Mg2CdHgZn2Te6 [P2] ((001) biaxial strain, ε = +1.2%) was studied in HSE06, where its calculated E_g (direct) equals 1.272 eV, its E(ε) − E(0) equals 2.147 meV per atom and its average in-plane stress (tensile positive) equals 0.970 GPa.
Pb3SnO6 [R-3] (+2% uniaxial strain along [11-20], other dimensions held) was studied in HSE06, where its calculated E_g (direct) equals 2.268 eV.
Na2CdCl4 (sodium cadmium chloride) [Cmmm] was studied in WC, where its calculated E_g (direct) equals 3.962 eV.
Within DSH, Zn2ZrO4 [Pbam] is found to have a calculated E_g (direct) of 5.575 eV.
Ag2ZnTiS2Te2 [Fmm2] was studied in HSE06, where its calculated E_g (direct) equals 1.013 eV.
ordered In0.2Ga0.2Al0.6As [Imm2] was studied in PBEsol+D3(BJ), where its calculated E_g (direct) equals 1.012 eV.
SrHfO3 (strontium hafnium oxide) [Cmcm] ((010) biaxial strain, ε = -1.5%) was studied in DD-r2SCANH, where its calculated E_g (direct) equals 6.846 eV. In experiments on SrHfO3 (Pnma), the band gap is 6.1 eV (film, spectroscopic ellipsometry).
SrLa2S2H4 [I4/mmm] was studied in HSE06, where its calculated E_g (direct) equals 2.565 eV.
cadmoselite (cadmium(II) selenide) ((10-10) biaxial strain, ε = -1%) was studied in HSE06, where its calculated E_g (direct) equals 1.539 eV, its E(ε) − E(0) equals 1.328 meV per atom and its average in-plane stress (tensile positive) equals -0.720 GPa. In experiments on unstrained CdSe (P63mc), the band gap is 1.8 eV (295 K).
NaSbSe2 [R-3m] was studied in r2SCAN, where its calculated E_g (direct) equals 1.163 eV. When NaSbSe2 (Fm-3m) is measured, the band gap is 1.3 eV (298 K, approximate).
Within r2SCAN, BaAg2O2 (barium silver oxide) [I41/amd] is found to have a calculated E_g (direct) of 2.167 eV.
RbBe2F5 (rubidium beryllium fluoride) [C2] was studied in r2SCAN+D4, where its calculated E_g (direct) equals 8.310 eV.
Ca2SeTe [P-6m2] was studied in PBE0, where its calculated E_g (direct) equals 3.860 eV.
Within r2SCAN+rVV10, CdTiSO6 [P312] is found to have a calculated E_g (direct) of 2.736 eV.
ScAlO3 (scandium orthoaluminate) [P21/m] ((100) biaxial strain, ε = +1.5%) was studied in HSE06, where its calculated E_g (direct) equals 6.805 eV.
Sc2CuAgSe4 (scandium copper silver selenide) [Cm] (pressurized to 3 GPa) was studied in HISS, where its calculated E_g (direct) equals 2.117 eV.
VIrGe [F-43m] was studied in HLE16, where its calculated E_g (direct) equals 0.648 eV.
C2HgN2S2 [C2/m] (pressurized to 1 GPa) was studied in HSE06+D3, where its calculated E_g (direct) equals 3.545 eV.
Within r2SCAN, Cs2HfBr5I [I4mm] (+1% uniaxial strain along [110]) is found to have a calculated E_g (direct) of 3.133 eV.
Within HSE06, ordered Sc0.75In0.25N [Cmmm] ((001) biaxial strain, ε = +4.5%) is found to have a calculated E_g (direct) of 1.621 eV.
Within sX-LDA, 2H-ScCuO2 (sheared by +1.12% between the [0001] and [11-20] axes) is found to have a calculated E_g (direct) of 4.270 eV. In experiments on unstrained ScCuO2 (3-layer polytype, R-3m), the optical gap is 3.88 eV (powder, UV-vis absorption spectra).
Within PBEsol, AlB4N5 [Imm2] (ε_biax = +2% in the (001) plane, all other strains zero) is found to have a calculated E_g (direct) of 3.040 eV.
Within HSE06, cubic zinc dioxide is found to have a calculated E_g (direct) of 4.533 eV.
Al6P2AsSb3 [P3m1] was studied in r2SCAN+D3(BJ), where its calculated E_g (direct) equals 0.774 eV.
Cs2KNaOI2 [Immm] ((001) biaxial strain, ε = +1.2%) was studied in B3LYP+SOC, where its calculated E_g (direct) equals 3.088 eV.
Within HSE06, ordered Al0.8Ga0.2Sb0.8As0.2 [Imm2] is found to have a calculated E_g (direct) of 1.281 eV and a directional harmonic mean hole mass ⟨1/m_h*⟩⁻¹ of 0.190 m_0.
OsGe (osmium germanide) [P213] was studied in SOGGA11-X, where its calculated E_g (direct) equals 2.676 eV.
Within HSE06, GaVO4 (gallium orthovanadate) [I-4] is found to have a calculated E_g (direct) of 5.467 eV.
CsSrH2F [P4/mmm] was studied in OFR2, where its calculated E_g (direct) equals 2.878 eV.
palmierite-type strontium orthovanadate ((0001) biaxial strain, ε = -1.2%) was studied in HSE06, where its calculated E_g (direct) equals 5.472 eV. As measured, unstrained Sr3V2O8 (R-3m) has a band gap of 3.75 eV (powder, UV-vis diffuse reflectance).
Mg2Cd3SeTe4 [R3m] (+1.6% biaxial strain in the (10-10) plane) was studied in r2SCAN+rVV10, where its calculated E_g (direct) equals 0.949 eV.
CuAlSi2O6 [R32] was studied in LDA, where its calculated E_g (direct) equals 1.354 eV.